Computed values

Crystal	Space group	Case	Functional	Remark	Result	observed
ZrTiGe2	P-6m2	started as P-6m2	DFT (r2SCAN)	-	enthalpy of formation -0.70 eV per atom	-
SiS2-type BeCl2	-	uniaxial [001] strain of +4.5%	DFT-LDA	-	orientationally averaged effective hole mass (harmonic average) 2.678 m_e	-
AgCoAlF6	P321, No. 150	-	PBE+U	-	max. atomic spin moment ms 2.810 μB	-
ZrSn2Te6	-	2D sheet	DFT-LDA	-	average nearest-neighbor distance ⟨dNN⟩ 2.875 Å; thickness between the outermost atoms 3.591 Å; a-axis lattice constant 3.791 Å; cell parameter along the b axis 21.67 Å; average distance from the Te site to its 3 nearest neighbors 2.898 Å	-
Ti3MoSi4	Pmmm, No. 47	-	TPSS	-	density of states within about 0.2 eV of the Fermi energy 0.595 states/eV per atom	-
ordered MoS1.25Se0.75	Cm, No. 8	(100) biaxial strain, ε = -2.4%	GFN1-xTB (tight binding)	doubtful: it relaxed to a cell whose proportions differ from the given one's by over 8%	orientationally averaged effective hole mass (harmonic average) 1.274 m_e; elastic strain energy 12.06 meV atom⁻¹; avg. in-plane stress (+ = tension) -4.495 GPa	-
SrAg2Si2	I4/mmm, No. 139	-	RPBE	-	density of states within about 0.2 eV of the Fermi energy 0.290 states/eV per atom	-
ordered In0.75Ga0.25Se	P3m1, No. 156	uniaxial [11-20] strain of +1%	PBE+D3(BJ)	-	average lateral strain -0.251 %	-
ordered Mo0.5W0.5S2	P-6m2, No. 187	-	PET-OMat-S+D3(BJ) (machine-learned potential)	-	lowest zone-centre optic mode frequency (negative when imaginary) 25.67 cm^-1	-
ordered Ge0.6Si0.4	R3m, No. 160	-	GFN1-xTB (tight binding)	-	V/N 23.4 Å^3/atom	-
Fe6GaSn	P-6m2	at 5 GPa	DFT (PBEsol)	-	net magnetization 1.62 μB per atom	-
SiAsCl	Ima2, No. 46	-	PBE+D3(BJ)	without LO-TO splitting	highest-frequency Γ mode without LO–TO splitting 500 cm^-1	-
CaCu5-type LaCo5	P6/mmm	-	DFT (PBEsol)	-	net magnetization 1.16 μB per atom	saturation moment per atom = 1.18 μB (CaCu5 type)
Sr2TiSnO6	P4/mmm, No. 123	-	SevenNet-l3i5 (machine-learned potential)	-	enthalpy of formation -2.66 eV per atom	-
Bi2O2Se	I4/mmm, No. 139	uniaxial [001] strain of -1.6%	DFT (PBEsol)	-	lowest zone-centre optic mode frequency (negative when imaginary) 56.40 cm^-1	-
D022 VAl3	-	(001) biaxial strain, ε = +2.4%	DFT (PBEsol)	-	lowest zone-centre optic mode frequency (negative when imaginary) 212.5 cm^-1	-
CsSr2AsCl2	P-6m2, No. 187	-	DFT (PBEsol)	without LO-TO splitting	highest-frequency Γ mode without LO–TO splitting 184 cm^-1	-
Co2NiSn2S2	C2/m, No. 12	-	DFT-LDA	-	calculated E_gap 0.00 eV	-
cubic SrTiO3	Pm-3m, No. 221	-	hybrid DFT (HSE06)	-	calculated E_gap 3.18 eV	band gap = 3.25 eV (cubic perovskite)
PrFe2Co2Ge2	Pnnm, No. 58	-	DFT (PBE)	-	enthalpy of formation -0.30 eV per atom	-
Sr3MgPtO6	R-3c, No. 167	uniaxial [1-100] strain of -2.4%	DFT (PBE)	-	elastic strain energy 4.079 meV atom⁻¹; stress along the uniaxial loading direction (positive for tension) -3.787 GPa	-
ZrSeTe	P3m1	-	PBE+D3(BJ)	doubtful	V/N 26.5 Å^3/atom	-
ordered InAs0.5Sb0.5	P-4m2, No. 115	-	PET-OMAD-S (machine-learned potential)	-	V/N 31.4 Å^3/atom	-
Ga2AlSb3	I-4m2, No. 119	-	DFT (PBE)	-	calculated E_gap 0.41 eV	-
NaLiFe2F6	Amm2	spins alternating (100) planes	DFT (PBEsol)	-	ρ_calc 3.991 g/cc; average nearest-neighbor distance ⟨dNN⟩ 2.076 Å	-
BaPbO2S	P4/mmm, No. 123	under 3 GPa pressure	revTPSS	doubtful	density of states within about 0.2 eV of the Fermi energy 0.225 states/eV per atom	-
Ba2SrTi3O9	P-3m1	-	DFT (PBEsol)	-	calculated E_gap 1.73 eV	-
epsilon-FeSi	-	uniaxial [111] strain of +1.6%	GW (G₀W₀@PBEsol)	doubtful: the gap is so narrow that the bands may be crossed or inverted	calculated E_gap 0.12 eV	unstrained FeSi (cubic, P213): band gap = 0.06 eV (single crystal, electrical resistivity)
Ag3BO3	R32, No. 155	uniaxial [0001] strain of -1.2%	DFT-LDA	-	V/N 12.4 Å^3/atom	unstrained Ag3BO3 (R32): volume = 13.59 Å³/atom (diffraction)
Bi5Sb3Se12	Pm, No. 6	+1.8% shear deformation between [100] and [010]	HSE06@PBE	-	calculated E_gap 1.39 eV	-
ordered Cs0.5Li0.5Cl0.5Br0.5	R3m, No. 160	-	DFT (PBE)	without LO-TO splitting	highest-frequency Γ mode without LO–TO splitting 234 cm^-1	-
cubic perovskite PbSnO3	-	-	GW (G₀W₀@PBE)	-	calculated direct band gap 3.704 eV	PbSnO3 (Fd-3m): band gap = 2.8 eV (powder, UV-vis diffuse reflectance)